First-principles data

Q: What does PBEsol give for orthorhombic Cu2CdSiS4 in No. 31?
A: The atomic volume is 18.7 Å³ per atom.
When it is measured, the volume is 19.24 Å³/atom (diffraction).

Q: What does vdW-DF2 give for PrAs in Fm-3m?
A: The atomic volume is 30.4 Å³ per atom.
Measurements on PrAs (Fm-3m) find a volume of 26.96 Å³/atom (diffraction).

Q: What does HSE06 give for rock-salt ZrN in Fm-3m?
A: The bulk elastic modulus is 275 GPa.
When it is measured, the bulk modulus is 248 GPa.

Q: What does PBE give for thenardite (Na2SO4) in No. 70?
A: The ΔHf is -1.80 eV/atom.
Experiment gives it a formation enthalpy of -1387.1 kJ/mol (298.15 K).

Task: estimate the vdW-DF-cx result for hcp Co in P63/mmc.
Answer: spin moment at the Co site 1.66 μ_B
Measurements on it find an ordered moment of 1.71 μB (powder, for Co).

Task: estimate the BLYP result for monoclinic CaB3O3(OH)5·4H2O in No. 14.
Answer: ΔHf -1.55 eV/atom

Q: What does optB86b-vdW give for β-GaS?
A: The ΔHf is -0.68 eV/atom.
Experimentally, it has a formation enthalpy of -209.3 kJ/mol (298 K).

Q: What does LDA give for orthorhombic LiClO4 in No. 62?
A: The atomic volume is 10.9 Å³ per atom.
In the lab, it shows a volume of 12.05 Å³/atom (diffraction).

Q: What does PBE0 give for hexagonal Pd2Si?
A: The atomic volume is 14.0 Å³ per atom.
Experiment gives it a volume of 13.94 Å³/atom (diffraction).

Task: estimate the PET-OMat, Reuss's bound at 300 K, on a structure that the potential relaxed and DFT didn't result for BeAlSiO4(OH) in P21/c.
Answer: bulk elastic modulus 137 GPa
In the lab, BeAlSiO4(OH) (P21/c) shows a bulk modulus of 159 GPa (euclase, single crystal, isothermal, pressure derivative assumed 4, static compression).

Task: estimate the r²SCAN+rVV10 result for rhombohedral MnPSe3 in No. 148.
Answer: cohesive energy (Ec) 3.53 eV/atom

Task: estimate the HSEsol result for Er in P63/mmc.
Answer: atomic volume 30.5 Å³ per atom
Experimentally, Er (P63/mmc) has a volume of 30.50 Å³/atom (43 K, diffraction).

Q: What does PBE give for Re2O7 in P212121 (remark: it relaxed far from the starting structure)?
A: The ΔHf is -1.56 eV/atom.
Experimentally, it has a formation enthalpy of -1238 kJ/mol (298 K).

Q: What does optB88-vdW give for BaH2 in Pnma?
A: The lattice parameter a is 6.760 Å, the lattice parameter b is 4.120 Å and the c-axis lattice parameter is 7.840 Å.
Measurements on it find a = 6.81, b = 4.168, c = 7.87 Å (powder X-ray diffraction, on the paper's own axes).

Q: What does r²SCAN+rVV10 give for chloropyromorphite (Pb5(PO4)3Cl)?
A: The ΔHf is -2.09 eV/atom.

Task: estimate the vdW-DF2 result for cubic Mo3Sb7 in No. 229.
Answer: net magnetic moment μ 0.00 μB per atom

Task: estimate the r2SCAN result for hexagonal Laves phase ZrAl2.
Answer: ΔHf -0.61 eV/atom
In experiments on it, the formation enthalpy is -168.9 kJ/mol (C14 Laves, MgZn2 type (hP12), 298 K, solution calorimetry in liquid Al).

Q: What does PBEsol give for Fe2CoGa in F-43m?
A: The net magnetic moment μ is 1.25 μB per atom.
In the lab, Fe2CoGa (L2_1, Fm-3m) shows a saturation moment per atom of 1.27 μB.

Q: What does AM05 give for blue bronze K3Mo10O30?
A: The net magnetic moment μ is 0.00 μB per atom.

Task: estimate the HSEsol result for FeAl2O4 spinel.
Answer: elastic constant C33 285 GPa, elastic constant C44 125 GPa and elastic constant C66 125 GPa
In the lab, it shows a C44 of 133.5 GPa (hercynite, spinel, single crystal, 298 K).

Task: estimate the r²SCAN+D4 result for Co2FeSi in Fm-3m.
Answer: atomic volume 10.9 Å³ per atom

Q: What does HSEsol give for orthorhombic BaDy2CuO5 in No. 62?
A: The atomic volume is 13.2 Å³ per atom.
Measurements on BaDy2CuO5 (Pnma) find a volume of 13.73 Å³/atom (diffraction).

Task: estimate the r²SCAN+D3 result for marcasite-type OsSb2.
Answer: atomic volume 21.4 Å³ per atom
Experiment gives it a volume of 20.95 Å³/atom (diffraction).

Q: What does r2SCAN give for B2 MgAg in Pm-3m?
A: The elastic constant C33 is 90.0 GPa, the elastic constant C44 is 54.8 GPa and the elastic constant C66 is 54.8 GPa.
As measured, it has a C44 of 48 GPa (B2, single crystal, 298 K).